DFT results

Within DFT (r2SCAN), the (101) surface of Cu2La3 (space group I4/mmm, tetragonal) (7.1 Å thin film) is found to have a calculated energy band gap of 0.00 eV.
Within rVV10, SiSSe (space group P2_1/c, monoclinic) is found to have a calculated energy band gap of 2.78 eV.
Within hybrid DFT (HSE06), the (110) surface of TaNbW2 (space group Fm-3m) (4.5 Å film) is found to have a calculated energy band gap of 0.00 eV.
Experiment gives bulk SrAg2GeS4 (tetragonal Ag2BaGeS4 type, I-42m) a band gap of 1.73 eV (powder, diffuse reflectance). Within hybrid DFT (HSE06), the (001) surface of SrAg2GeS4 (space group I222) (11.4 Å film) is found to have a calculated energy band gap of 2.08 eV.
Within hybrid DFT (HSE06), Fe2Al (space group I41/amd) is found to have a calculated energy band gap of 0.00 eV.
The (010) surface of Ga4N2PAs (space group Cm) (3.5 Å film) was studied in r²SCAN+D4, where its calculated energy band gap equals 2.55 eV.
A film with its surfaces parallel to the (11-20) planes of NiCaSi2 (film thickness ~8 Å, plane indexed on the ordered lattice, La replacing the outermost Ca atoms) was studied in DFT (r2SCAN), where its calculated energy band gap equals 0.00 eV.
ordered Ca2AsBr0.5I0.5 (space group R-3m, rhombohedral) was studied in DFT-LDA, where its calculated energy band gap equals 1.66 eV.
LaPtI (space group P-3m1) was studied in LDA+SOC, where its calculated energy band gap equals 0.96 eV.
Within hybrid DFT (HSE06), Mg4HgCdS4Se2 (space group Pm, monoclinic) is found to have a calculated energy band gap of 1.99 eV.
The (001) surface of ZnLa2Ca (space group Immm, orthorhombic) (12.3 Å thin film) was studied in HSEsol+SOC, where its calculated energy band gap equals 0.00 eV.
Within r²SCAN+SOC, the (111) surface of TaFr2Cl6 (space group Fm-3m, cubic) (18.0 Å thin film) is found to have a calculated energy band gap of 0.00 eV.
Within DFT (r2SCAN), In2FeSe4 (space group I-42m, tetragonal) is found to have a calculated energy band gap of 0.00 eV.
Within DFT (r2SCAN), V3TiO8 (space group Immm, orthorhombic) is found to have a calculated energy band gap of 0.00 eV.
Within hybrid DFT (HSE06), NaRhF6 (space group Fm-3m) is found to have a calculated energy band gap of 0.00 eV.
Within PBEsol+DMFT, the (110) surface of Al3Co2Fe (space group P4/mmm, tetragonal) (6.0 Å thin film) is found to have a calculated energy band gap of 0.00 eV.
The (001) surface of MoW3V3 (space group P-1, triclinic) (12.1 Å thin film) was studied in DFT (r2SCAN), where its calculated energy band gap equals 0.00 eV.
AgSrGe3 (space group I4mm, tetragonal) was studied in PBEsol+D3(BJ), where its calculated energy band gap equals 0.00 eV.
A two-dimensional crystal of CrHfS2Te2 (space group P2/m, monoclinic) (layer count 2) was studied in hybrid DFT (HSE06), where its calculated energy band gap equals 0.00 eV.
Within DFT (PBEsol), SrAu2P (space group I-4m2) is found to have a calculated energy band gap of 0.00 eV.
As measured, bulk SrS (Fm-3m) has a band gap of 4.1 eV (298 K). Within rVV10, the (110) surface of NaCl-type SrS (10.6 Å thin film) is found to have a calculated energy band gap of 1.78 eV.
Mg3PdGa2Al3 (space group P-62m) was studied in hybrid DFT (HSE06), where its calculated energy band gap equals 0.00 eV.
A film with its surfaces parallel to the (101) planes of PtIr2Ti3 (thickness ≈ 11 Å, indexed as {301} in the underlying tetragonal cell) was studied in hybrid DFT (HSE06), where its calculated energy band gap equals 0.00 eV.
Within hybrid DFT (HSE06), the (11-20) surface of BaZnAl2 (space group R-3m) (4.3 Å film) is found to have a calculated energy band gap of 0.00 eV.
Within rMS-RPBEl, AgPd3 (space group Pm-3m, cubic) is found to have a calculated energy band gap of 0.00 eV.
Within hybrid DFT (HSE06), the (110) surface of In5YLa4 (space group P4/mmm, tetragonal) (8.1 Å thin film) is found to have a calculated energy band gap of 0.00 eV.
The (10-10) surface of Cu3Pt3Ti2 (space group R32, rhombohedral) (10.1 Å thin film) was studied in hybrid DFT (HSE06), where its calculated energy band gap equals 0.00 eV.
Experiment gives bulk PtGe2 (Pnnm) a band gap of 0 eV (metallic, no gap). The (110) surface of PtGe2 (space group Pnnm, orthorhombic) (12.7 Å thin film) was studied in HSEsol, where its calculated energy band gap equals 0.00 eV.
The (100) surface of GaPd2MgSr (space group I-4m2, tetragonal) (8.4 Å thin film) was studied in DFT (r2SCAN), where its calculated energy band gap equals 0.00 eV.
Measurements on HfO2 (phase not stated) find a band gap of 5.68 eV. rutile HfO2 was studied in PBE0, where its calculated energy band gap equals 6.42 eV.
Within DFT (r2SCAN), the (11-20) surface of Zr2Pd3NiAl2 (space group P3m1) (10.5 Å film) is found to have a calculated energy band gap of 0.00 eV.
Within hybrid DFT (HSE06), the (100) surface of GdNiO3 (space group Pnma) (10.9 Å film) (remark: doubtful: the result may owe much to the strain of another method's geometry) is found to have a calculated energy band gap of 0.00 eV.